Computed values

formula; space group; case; experiment; theory; remark; result
WIn2SbO8; Cmmm; -; -; r²SCAN; -; "mass density 7.437 g cm⁻³; average nearest-neighbour interatomic distance 1.983 Å; lattice parameter a 6.697 Å; unit-cell parameter b 6.903 Å; unit-cell parameter c 6.407 Å; ⟨d⟩ from the W site to its 6 NNs 1.952 Å"
orthorhombic FeTiO3; #38; -; FeTiO3 (R-3): volume 10.53 Å³/atom (diffraction); r²SCAN; -; volume 11.7 Å³/atom
rhombohedral GaTiN2; #160; -; -; r²SCAN; -; volume 11.7 Å³/atom
trigonal Ga3InP2Sb2; #156; keeping the InAl3P2Sb2 lattice; -; r²SCAN; without LO-TO splitting; highest phonon wavenumber at q = 0 (without LO–TO splitting) 345 cm⁻¹
orthorhombic Ga3In2P3Te2Se; #25; -; -; GGA-PBEsol; -; "polycrystalline shear modulus in the Voigt-Reuss-Hill approximation 29.02 GPa; polycrystalline Young's modulus (Hill) 73.37 GPa; highest Γ-point phonon frequency of the simulation cell 362.9 cm⁻¹; mixing energy relative to In2Ga3P3Se3 and In2Ga3P3Te3 in the Pmm2 structure 6.769 meV/atom; Poisson's ratio (Hill) 0.264; speed of sound (longitudinal, polycrystalline) 4.180 km/s"
orthorhombic Pb4GaZn3Mn4; #38; -; -; PET-OMat-S (machine-learned potential); not the ground state; lowest optical-branch frequency at the BZ center (negative for an imaginary mode) 32.53 cm⁻¹
monoclinic Sr2SiF8; #12; +3% [001] uniaxial strain; -; r²SCAN; -; "strain energy E_s 4.268 meV/atom; tension-positive uniaxial stress 3.142 GPa"
hexagonal MoHfB4; #191; -; -; r²SCAN; without LO-TO splitting; highest phonon wavenumber at q = 0 (without LO–TO splitting) 799 cm⁻¹
tetragonal In3CuLa; #107; -; -; GGA-PBEsol; -; "resistivity–mean free path product in the basal plane 18.44 10⁻¹⁶ Ω m²; out-of-plane (c-axis) ρλ product 22.95 10⁻¹⁶ Ω m²; Poisson's ratio (Hill) 0.314; speed of sound (longitudinal, polycrystalline) 3.788 km/s; transverse acoustic velocity v_T in polycrystalline form 1.971 km/s; Θ_D (elastic) 230.2 K"
trigonal InLi2NaP2; #164; -; -; r²SCAN; -; "mass density 3.280 g cm⁻³; average nearest-neighbour interatomic distance 2.605 Å; lattice parameter a 4.172 Å; unit-cell parameter c 7.176 Å; ⟨d⟩ from the In site to its 6 NNs 2.858 Å"
tetragonal Ir6RuTi; #123; -; -; HISS; -; electronic density of states near the Fermi level (within about 0.2 eV) 0.547 states/eV per atom
RuRh2Pt; I-4m2; +1% uniaxial strain along [001]; -; mBEEF; -; "electronic density of states near the Fermi level (within about 0.2 eV) 1.103 states/eV per atom; ⟨v_F⟩ 4.727 10⁵ m/s; strain energy E_s 1.223 meV/atom; tension-positive uniaxial stress 3.462 GPa"